Within r2SCAN+rVV10, the monoclinic SbB3O6 (20-1) surface (C2) is found to have a semilocal electron affinity of 3.52 eV and a semilocal ionisation energy of 7.86 eV. Within r2SCAN+rVV10, the chalcopyrite GaLiTe2 (110) surface (remark: about 0.4 eV less on a face of like energy) is found to have a semilocal electron affinity of 3.64 eV and a semilocal ionisation energy of 5.67 eV. the rhombohedral In3O3N (11-23) surface (R-3m) was studied in r2SCAN meta-GGA (remark: about 0.3 eV less on a face of like energy), where its semilocal electron affinity equals 5.20 eV and its semilocal ionisation energy equals 5.81 eV. Within r2SCAN meta-GGA, the (11-20) surface of BaGeSi3O9 (P-6c2) is found to have a semilocal electron affinity of 3.66 eV and a semilocal ionisation energy of 8.48 eV. Measurements on ZnS (cubic, F-43m) find an electron affinity of 3.9 eV (298 K). Measurements on ZnS (phase not stated) find an ionisation energy of 7.5 eV. Within r2SCAN+rVV10, the wurtzite ZnS (10-10) surface is found to have a semilocal electron affinity of 3.58 eV and a semilocal ionisation energy of 6.36 eV. The (110) surface of TiSn2O6 (P42/mnm) was studied in r2SCAN+rVV10, where its semilocal electron affinity equals 5.67 eV and its semilocal ionisation energy equals 7.91 eV. The (001) surface of Li2Si3O7 (Pbcm) was studied in r2SCAN+rVV10, where its semilocal electron affinity equals 0.91 eV and its semilocal ionisation energy equals 6.84 eV. the rhombohedral Cs3CO3Cl (10-14) surface (R-3c) was studied in r2SCAN+rVV10, where its semilocal electron affinity equals 0.06 eV and its semilocal ionisation energy equals 4.01 eV. Within r2SCAN+rVV10, the tetragonal LiBS2 (110) surface (I-42d) is found to have a semilocal electron affinity of 2.99 eV and a semilocal ionisation energy of 5.71 eV. Within r2SCAN+rVV10, the (10-110) surface of Pb4SnTe5 (R-3m) is found to have a semilocal electron affinity of 3.66 eV and a semilocal ionisation energy of 4.44 eV. the hexagonal Al2CaO4 (11-20) surface (P6_322) was studied in r2SCAN+rVV10 (remark: about 1.7 eV less on a face of like energy; a learned potential puts a cut that couldn't be used 0.34 J/m² lower; the crystal distorts in a learned potential), where its semilocal electron affinity equals 3.63 eV and its semilocal ionisation energy equals 7.33 eV. Within r2SCAN+rVV10, the monoclinic Al3ScN4 (10-1) surface (Cm) (remark: from the mean of two faces 1.8 eV apart) is found to have a semilocal electron affinity of 1.26 eV and a semilocal ionisation energy of 5.49 eV. Within r2SCAN meta-GGA, the monoclinic BaZnSe2O6 (010) surface (P2_1/c) is found to have a semilocal electron affinity of 2.28 eV and a semilocal ionisation energy of 6.56 eV. When Bi2O2Se (I4/mmm) is measured, the ionisation energy is 5.1 eV (n-type, valence band level). the tetragonal Bi2O2Se (001) surface (I4/mmm) was studied in r2SCAN+rVV10 (remark: about 1.1 eV less on a face of like energy), where its semilocal electron affinity equals 4.67 eV and its semilocal ionisation energy equals 5.53 eV. Experiment gives GaSe (P-6m2) an ionisation energy of 5.4 eV (ultraviolet photoemission in ultrahigh vacuum). Experiment gives GaSe (phase not stated) an electron affinity of 3.35 eV. Within r2SCAN+rVV10, the (0001) surface of delta-GaSe (P63mc) is found to have a semilocal electron affinity of 3.84 eV and a semilocal ionisation energy of 5.11 eV. Within r2SCAN meta-GGA, the orthorhombic AlInN2 (100) surface (Pna2_1) is found to have a semilocal electron affinity of 3.80 eV. Within r2SCAN+rVV10, the pyrochlore Sn2Er2O7 (110) surface (remark: a learned potential puts a cut that couldn't be used 0.46 J/m² lower; 4f levels left out) is found to have a semilocal electron affinity of 2.52 eV and a semilocal ionisation energy of 6.08 eV. Within r2SCAN+rVV10, the (010) surface of MgZn2Te3 (Cc) is found to have a semilocal electron affinity of 3.46 eV and a semilocal ionisation energy of 5.64 eV. the tetragonal AlLiTe2 (110) surface (I-42d) was studied in r2SCAN+rVV10, where its semilocal electron affinity equals 3.32 eV and its semilocal ionisation energy equals 5.85 eV. The (011) surface of ZnSO4·H2O (C2/c) was studied in r2SCAN+rVV10, where its semilocal electron affinity equals 2.79 eV and its semilocal ionisation energy equals 8.05 eV. the orthorhombic CaH5B (010) surface (Pmn2_1) was studied in r2SCAN meta-GGA (remark: a learned potential puts a cut that couldn't be used 0.91 J/m² lower), where its semilocal electron affinity equals 2.62 eV and its semilocal ionisation energy equals 6.77 eV. Within r2SCAN meta-GGA, the (001) surface of BaSm2W4O16 (C2/c) (remark: 4f levels left out) is found to have a semilocal electron affinity of 1.99 eV and a semilocal ionisation energy of 6.39 eV. Within r2SCAN+rVV10, the rhombohedral Bi2CaSe4 (0001) surface (R-3m) is found to have a semilocal electron affinity of 4.78 eV and a semilocal ionisation energy of 5.72 eV. Within r2SCAN+rVV10, the scheelite-type WSrO4 (001) surface is found to have a semilocal electron affinity of 2.66 eV and a semilocal ionisation energy of 7.59 eV.